Computed values

## (11-20) trigonal Pd<sub>2</sub>Ir<sub>2</sub>GeSi surface (P3m1), film 8.2 angstroms in thickness
PET-OMAD-S (machine-learned potential) results
surface energy γ: 1.63 J m⁻²

## (001) monoclinic CoSb<sub>2</sub> surface, film 11.5 angstroms in thickness
LDA results
remark: doubtful
work function φ: 4.64 eV

## orthorhombic GaSc<sub>2</sub>N<sub>3</sub> (Immm), neutral gallium-on-scandium antisite defect, 30 atoms/cell
PBE results
average outward displacement of the defect's nearest neighbors: -0.031 Å
maximum host-atom displacement Δr<sub>max</sub>: 0.058 Å

## (100) orthorhombic Si<sub>2</sub>CGe surface (Pmn2<sub>1</sub>), film 12.4 angstroms in thickness
r2SCAN results
E<sub>vac</sub> − E<sub>CBM</sub>: 4.83 eV

## GeSe, sheet
PBEsol results
E<sub>vac</sub> − E<sub>CBM</sub>: 3.42 eV

## monoclinic ZrHfSe<sub>2</sub>Te<sub>2</sub> (P2/m)
PBE+D3(BJ) results
unit-cell edge length a: 6.413 Å
unit-cell edge length b: 3.759 Å
c-axis length: 6.595 Å

## (100) monoclinic PdLaKO<sub>3</sub> surface (C2/m), film 19.6 angstroms in thickness
PBE results
ionization potential: 2.90 eV

## TaVN2 (P-6)
LAK results
average DOS within approximately ±0.4 eV of the Fermi level: 0.188 states/eV per atom

## rock-salt NaBr, neutral bromine vacancy, 32 atoms/cell
PBE results
remark: doubtful
cell spin magnetic moment: 0.036 μB
largest local magnetic moment (spin contribution): 0.007 μB

## hexagonal WO<sub>3</sub> (P6/mmm)
r2SCAN results
E<sub>form</sub>: -2.27 eV per atom
lab value: WO3 (monoclinic, P21/c): formation enthalpy -842.7 kJ/mol (298 K)

## D019 GaFe<sub>3</sub>
PW91 results
magnetic moment per atom: 1.57 μB/atom

## (110) cubic CoVSi surface (F-43m), film 11.5 angstroms in thickness
PBE results
work function φ: 4.42 eV

## zinc-blende CdSe (F-43m), (110) surface, 12.9 Å film
PET-OMat-S (machine-learned potential) results
surface energy γ: 0.26 J m⁻²

## Ca4SiIBr3 (P-43m)
PET-OMAD-S (machine-learned potential) results
mean atomic volume: 36.8 A^3/atom

## rhombohedral GaTe (R3m), 2D slab, 1-layer
LDA results
E<sub>vac</sub> − E<sub>CBM</sub>: 4.16 eV

## rhombohedral InSe, 2D slab, thickness of 2 layers
PBE+D3(BJ) results
computed band gap E<sub>g</sub>: 1.03 eV
lab value: InSe (gamma, layered, R3m): optical gap 1.9 eV (few layers, 2 layers, photoluminescence)